Simulation summary

When TiFeSb4 (P4/nbm) is calculated with DFT-r2SCAN, the calculated band gap is 0.0 eV. When MgSc2ZrO6 (Ibca) is calculated with DFT-HSE06, the calculated band gap is 5.9 eV. We ran r²SCAN+U on LiMn2FeO4 (I-42m) and found that its calculated band gap is 1.4 eV. We ran DFT-HSE06 on MoB2O6 (Cm) and found that its calculated band gap is 3.4 eV. When GeTcO4 (C2/m) is calculated with DFT-HSE06, the calculated band gap is 2.6 eV. When Ga6Se (P-1) (NSP calculation) is calculated with DFT-r2SCAN, the calculated band gap is 0.0 eV. We ran DFT-HSE06 on MgSnAsP (I212121) and found that its calculated band gap is 1.7 eV. We ran DFT-HSE06 on Li9MnF10 (Cmmm) and found that its calculated band gap is 1.2 eV. When Cu3SnO5 (P21) is calculated with r²SCAN+rVV10, the calculated band gap is 0.1 eV. When CsMg(BF4)3 (R-3) is calculated with DFT-r2SCAN, the calculated band gap is 9.0 eV. When RbBC8 (P-62m) is calculated with DFT-HSE06, the calculated band gap is 0.6 eV. We ran DFT-HSE06 on aragonite-type LaBO3 and found that its calculated band gap is 6.7 eV. When NiTi2Te5 (C2/m) is calculated with r²SCAN+rVV10, the calculated band gap is 0.0 eV. When Na2SnOsO6 (C2/m) is calculated with DFT-r2SCAN, the calculated band gap is 0.0 eV. We ran DFT-r2SCAN on TiTa2AgZnSn2Ge (C2) and found that its calculated band gap is 0.0 eV. When BaCuGaP2 (Cmc21) is calculated with DFT-HSE06, the calculated band gap is 0.4 eV. We ran r²SCAN+rVV10 on Ag2TaSbO6 (Pmn21) and found that its calculated band gap is 1.3 eV. When MnCu2 (P4/nmm) is calculated with DFT-r2SCAN, the calculated band gap is 0.0 eV. We ran DFT-r2SCAN on SrCaAgF5 (Cmcm) and found that its calculated band gap is 0.1 eV. We ran DFT-r2SCAN on Zn2In2NbN5 (P21) and found that its calculated band gap is 1.0 eV. We ran DFT-HSE06 on InSiTe3 (R-3) and found that its calculated band gap is 1.3 eV. We ran DFT-r2SCAN on CaCu2ZnO4 (P42/mmc) and found that its calculated band gap is 0.5 eV. We ran DFT-r2SCAN on Al4CON2 (Pmn21) and found that its calculated band gap is 3.9 eV. When BaAl2O3(TeO3) (Pm) is calculated with DFT-r2SCAN, the calculated band gap is 3.4 eV. When Mn2F5 (Cmmm) is calculated with r²SCAN+U, the calculated band gap is 0.0 eV. We ran DFT-HSE06 on ZrAuTl (P4/nmm) and found that its calculated band gap is 0.0 eV. We ran HSEsol on Cu3AsS4 (I-42m) and found that its calculated band gap is 1.1 eV. In experiments on Cu3AsS4 (I-42m), the band gap is 1.2 eV. When LaBiFe2O6 (Pmn21) is calculated with DFT-HSE06, the calculated band gap is 3.6 eV. Measurements on LaBiFe2O6 (orthorhombic perovskite, Pnma) find a band gap of 2.17 eV (ceramic, UV-Vis-NIR diffuse reflectance). We ran DFT-HSE06 on CaSn2O4 (Imma) and found that its calculated band gap is 2.4 eV. We ran r²SCAN+rVV10 on LaGa2P3 (Cmc21) and found that its calculated band gap is 0.7 eV. We ran DFT-HSE06 on MoSi2O6 (C2/m) and found that its calculated band gap is 1.5 eV. We ran r²SCAN+rVV10 on CsYMo2O8 (P2/c) and found that its calculated band gap is 3.9 eV.